{"compound": "manganese monotelluride (MnTe)", "space_group": "No. 194", "system": "+1% biaxial strain in the (0001) plane", "method": "PBEsol", "remark": "doubtful", "DOS near EF (about ±0.2 eV) [states/eV per atom]": 0.383}
{"compound": "Sr₂LiAl₇ intermetallic", "space_group": "No. 115", "method": "LDA", "remark": "doubtful", "DOS near EF (about ±0.2 eV) [states/eV per atom]": 0.328}
{"compound": "ZnCoO2", "space_group": "Pmmm", "method": "LDA+U", "hole eff. mass (directional harmonic avg.) [m_e]": 1.450, "highest spin magnetic moment among all atomic sites [Bohr magnetons]": 2.604}
{"compound": "C₁₆H₁₂Se₂", "space_group": "No. 14", "method": "r2SCAN+rVV10", "hole eff. mass (directional harmonic avg.) [m_e]": 4.098}
{"compound": "Li3TaO4", "space_group": "Pmn21", "system": "at 5 GPa", "method": "HSE06", "volume per atom [Å3/atom]": 10.0, "experimental value": "Li3TaO4 (C2/c) at ambient pressure: volume 9.43 Å³/atom (293 K, diffraction)"}
{"compound": "magnesium copper titanium oxide MgCu₂TiO₄", "space_group": "No. 82", "method": "MACE-MPA-0 (machine-learned potential)", "lowest Γ-point phonon frequency excluding acoustic modes (imaginary reported as negative) [cm⁻¹]": 56.96}
{"compound": "C₂Cl₁₆Si₆", "space_group": "No. 2", "system": "at 4.5 GPa", "method": "HSE06+D3(BJ)", "calculated E_gap [eV]": 5.67}
{"compound": "CH2ClI", "space_group": "Pna21", "method": "PET-MAD-S 1.6+D3(BJ) (machine-learned potential)", "volume per atom [Å3/atom]": 19.8, "experimental value": "volume 20.71 Å³/atom (180 K, diffraction)"}